First-principles data

crystal & space group & system & method & calculated min. direct gap [eV] & lab value \\
\hline
BiTeI & - & 2D sheet, +1.5% equibiaxial in-plane strain & PBEsol+D3 & 1.845 & - \\
Li8PbO6 & R-3 & - & HSE06@PBE & 4.207 & - \\
Al2ScN3 & Immm, #71 & - & HSE06 & 3.561 & - \\
Mg2AsBr & R3m, #160 & pressurized to 2 GPa & HSE06@PBE & 0.877 & - \\
Y2Mg3As4 & P-43m, #215 & - & HSE06@PBE & 2.385 & - \\
O1-NiO2 & P-3m1, #164 & - & HSE06 & 2.551 & - \\
AgCuBr2 & R3m, #160 & -1% [0001] uniaxial strain & LDA & 0.258 & - \\
Ga2AlN3 & Cmc21, #36 & - & GLLB-SC & 4.294 & Ga2AlN3 (alloy, P63mc): band gap = 4.09 eV (film, photoluminescence peak) \\
alpha-NaOH & - & - & PBEsol & 2.991 & - \\
GeSiO4 & C2/m & - & HSE06@PBE & 4.951 & - \\
ordered Mg0.4Zn0.6O & R3m, #160 & - & rSCAN & 1.659 & Mg0.4Zn0.6O (alloy, wurtzite, P63mc): optical gap = 4.35 eV (film, 298 K, direct-gap plot, excitonic edge, barrier layer, optical transmittance) \\
SeBr & Aea2 & - & HSE06@PBE & 2.174 & - \\